Computed values

CdI2 (space group P42/nmc) by DFT (LDA) -> computed smallest valence-to-conduction band gap at the same k-point 1.863 eV; vs lab value: CdI2 (P63mc): smallest direct gap = 3.8 eV (at an unstated temperature, by optical reflectivity, on a single crystal)
monoclinic ZrO2 (space group P21/c), +3.6% [010]/[001] shear strain by DFT-PBEsol -> computed band gap 3.49 eV; vs lab value: unstrained ZrO2 (P21/c): band gap = 5.5 eV
TiAl (space group P-6m2), -3% biaxial strain parallel to (0001) by DFT (LDA) (remark: without LO-TO splitting) -> highest-frequency Γ mode without LO–TO splitting 355 1/cm
ordered Sn0.5Ge0.5Se0.5Te0.5 (space group R3m) by DFT (LDA) -> K0 46 GPa
ordered Sc0.8Ga0.2N (space group R-3m) by DFT-PBE -> electron band mass 0.31 m₀
Ba3Ti2SnO9 (space group P4/mmm), pressure: 12 GPa by DFT-PBE -> cell volume per atom 12.7 Å³/atom
ordered AuBr0.5I0.5 (space group R3m) by DFT-PBEsol -> formation energy from the elements 0.03 eV per atom
ordered Hf0.25Zr0.75O2 (space group P-4m2) by DFT-PBE -> computed band gap 4.15 eV
Ba2NbZrO6 (space group P4/mmm), +6.75% [110]/[001] shear strain by PET-MAD-S 1.6 (machine-learned potential) -> energy relative to the unstrained structure 17.71 meV/atom, shear stress component 5.795 GPa
NaInW2O8 (space group P2/c), P2/c order with 100% unlike pairs by vdW-DF (remark: doubtful: it includes the strain energy of another functional's geometry) -> formation energy from the elements -2.17 eV per atom
BeZn3S3Se (space group R3m) by RPBE -> formation energy from the elements -0.73 eV per atom
SmTe (space group P63/mmc), started as wurtzite by PET-OMat-S (machine-learned potential) -> formation energy from the elements -1.16 eV per atom
NbSn3Se8 (space group Cmmm), pressure: 1 GPa by rVV10 (remark: doubtful: the cells may differ in a second way, such as a distortion that only some of them made, so their differences needn't come from the stated change) -> electronic density of states near the Fermi level (within about 0.4 eV) 0.522 states/eV per atom
Sc3CoC4 (space group Immm) by SCAN -> electronic density of states near the Fermi level (within about 0.2 eV) 0.339 states/eV per atom
TiSnS2Se2, 2D form, cell parameters taken from TiReS2Se2 by DFT-PBE -> electronic density of states near the Fermi level (within about 0.2 eV) 0.461 states/eV per atom
ordered Cd0.5Zn0.5S0.5Se0.5 (space group P3m1) by DFT-PBEsol -> electron band mass 0.10 m₀
CoPd (space group Pm), +2.25% [001]/[010] shear strain by MEAM (force field) -> energy relative to the unstrained structure 1.586 meV/atom, shear stress component 1.716 GPa
HfTiNbN3 (space group Cmcm) by DFT-PBEsol -> formation energy from the elements -1.71 eV per atom
In6As5N (space group P31m), +2.4% biaxial strain in (0001), no Poisson relaxation by DFT-r2SCAN -> average nearest-neighbor distance 2.477 Å, shortest bond length from N to its first coordination sphere 2.218 Å, maximum distance from N to its first-shell neighbors 2.251 Å
AsTe (space group Fm-3m) by DFT-PBEsol -> cell volume per atom 25.0 Å³/atom
La3NiSnO8 (space group Cmcm) by PBE+U -> unit-cell parameter a 6.055 Å, b-axis lattice constant 16.72 Å, c 7.786 Å
NiZn2Te3 (space group Imm2) by MACE-MPA-0 (machine-learned potential) -> K0 47 GPa
Al3As2Sb (space group P3m1), -4.5% biaxial strain in the (11-20) plane by DFT-PBEsol -> energy relative to the unstrained structure 42.82 meV/atom, average of the two in-plane principal stresses (tension taken as positive) -6.090 GPa
CsCl-type CsBr by PBE+D3(BJ) -> VRH Poisson's ratio 0.251, longitudinal wave speed cL in a polycrystal 2.443 km s⁻¹, transverse acoustic velocity vT in polycrystalline form 1.410 km s⁻¹, θD^el 136.3 K; vs lab value: Poisson's ratio = 0.263 (298 K, adiabatic, Hill average of single-crystal elastic constants, ultrasonic), longitudinal speed of sound = 2.478 km/s (CsCl type, single crystal, 298 K, Hill average of single-crystal constants, ultrasonic pulse), transverse speed of sound = 1.408 km/s (CsCl type, single crystal, 298 K, Hill average of single-crystal constants, ultrasonic pulse), Debye temperature = 148.8 K (from elastic constants, elastic constants at 4.2 K)
ordered Cd0.4Zn0.6Se0.8Te0.2 (space group Imm2) by DFT-PBE -> cell volume per atom 27.1 Å³/atom
Ba3O2Se (space group P-3m1), cell parameters taken from Sr3O2Se by LAK -> computed smallest valence-to-conduction band gap at the same k-point 1.909 eV
Tl2NiAlF7 (space group Imma) by PBE+U -> highest spin magnetic moment among all atomic sites 1.850 μ_B
CoSe (space group P63/mmc), pressure: 2 GPa by DFT-PBEsol -> electronic density of states near the Fermi level (within about 0.2 eV) 0.898 states/eV per atom, mean magnitude of the group velocity on the Fermi surface 3.274 10⁵ m/s
ZnS (space group P3m1), +2.4% biaxial strain parallel to (0001) by rSCAN -> computed smallest valence-to-conduction band gap at the same k-point 2.276 eV; vs lab value: unstrained ZnS (sphalerite, F-43m): band gap = 3.7 eV (0 K)
MoTiTe4 (space group P4/mmm), +1.5% biaxial strain parallel to (001) by DFT-PBEsol -> perpendicular strain ε⊥ along the (001) normal -1.873 %
Sb2SSeTe (space group R3m) by PBE+D3(BJ) -> formation energy from the elements -0.26 eV per atom
Hf4CN3 (space group Pm-3m) by TPSS -> formation energy from the elements -1.71 eV per atom